DFT results

| Crystal | Symmetry | System | Theory | Remark | Volume [Å³/atom] | measured |
|---|---|---|---|---|---|---|
| CsRbCdZn₂O₄ | Cm, #8 | - | MACE-MPA-0+D3(BJ) (machine-learned potential) | - | 17.0 | - |
| RuCuAl | I4mm | - | r²SCAN | - | 12.9 | - |
| Ga4AlN5 | I-4m2 | at 2 GPa | TM | - | 11.1 | - |
| ordered In₀.₈Al₀.₂Sb₀.₆P₀.₄ | Cm, #8 | +0.5% biaxial strain in the (001) plane | PET-OMAD-S (machine-learned potential) | - | 29.5 | - |
| Ac4N2O2BrCl | C222 | - | DFT-LDA | - | 22.7 | - |
| YLu3B4 | Cm | - | GGA-PBEsol | - | 16.4 | - |
| HfNH | F-43m, #216 | - | AM05 | - | 10.0 | - |
| SnWS₄ | P2/m, #10 | - | DFT-LDA | - | 19.8 | - |
| silica (SiO₂) | P6₃22, #182 | - | r²SCAN | - | 15.7 | SiO2 (P3221): volume = 12.55 Å³/atom (diffraction) |
| ordered Cs₀.₂₅Rb₀.₅K₀.₂₅H | P4/mmm, #123 | - | MS1 | - | 28.6 | - |
| weberite-type La₃TaO₇ | - | -2% uniaxial strain along [010] | r2SCAN+SOC | - | 14.8 | - |
| Bi₃SbTe₆ | Pm, #6 | - | DFT-LDA | - | 32.4 | - |
| CsScSeTe | R3m, #160 | - | r2SCAN+D3(BJ)-ATM+SOC | - | 32.1 | - |
| Ca8SnGeP2 | I4/mmm | at 1 GPa | HSE | - | 29.2 | - |
| beta-selenium dioxide | - | +0.8% biaxial strain in the (001) plane | rVV10 | - | 14.7 | unstrained SeO2 (P42/mbc): volume = 14.58 Å³/atom (139 K, diffraction) |
| ordered Si₀.₅Sn₀.₂₅Ge₀.₂₅ | Cc, #9 | +1% uniaxial strain along [001] | HSE | - | 24.1 | - |
| VRuAgZn | F-43m, #216 | - | r²SCAN | - | 14.4 | - |
| Hf₃S₃Se₂Te | P3m1, #156 | - | r2SCAN+rVV10 | - | 24.6 | - |
| ScRhAu₄ | C2/m, #12 | - | r²SCAN | - | 17.0 | - |
| Ca₂Pt₃Sn | R-3m, #166 | - | SevenNet-l3i5 (machine-learned potential) | - | 20.4 | - |
| KGeO₆I | P312, #149 | +2.4% uniaxial strain along [1-100] | HSE | - | 14.9 | - |
| KAlS₂ | I-42d, #122 | - | r²SCAN | - | 25.0 | - |
| ordered Zn₀.₅Hg₀.₅S | Pmn2₁, #31 | -1.5% biaxial strain in the (001) plane | PET-OMAD-S (machine-learned potential) | - | 23.0 | - |
| Ti₄CoPd | Cmmm, #65 | - | HSE | - | 15.0 | - |
| SrAlGaTe₄ | I222, #23 | - | r²SCAN | - | 33.7 | - |
| K₃Cu₃As₂ | R-3m, #166 | - | GGA-PBEsol | - | 23.7 | - |
| Al₂BiAsTe₄ | P2/m, #10 | - | DFT-LDA | - | 26.2 | - |
| Pb₆S₂TeSe₃ | Amm2, #38 | - | HSE | - | 29.6 | - |
| Cu₂Ag₃ | C2/m, #12 | - | HSE | doubtful: it relaxed to a cell whose proportions differ from the given one's by over 8% | 15.5 | - |
| AsOBr | P4/nmm | - | vdW-DF-cx | - | 17.6 | - |
| SrPdZn4 | P-6m2 | - | r²SCAN | - | 18.3 | - |
| AgCuIn2Se4 | I-42m | - | r²SCAN | - | 26.2 | - |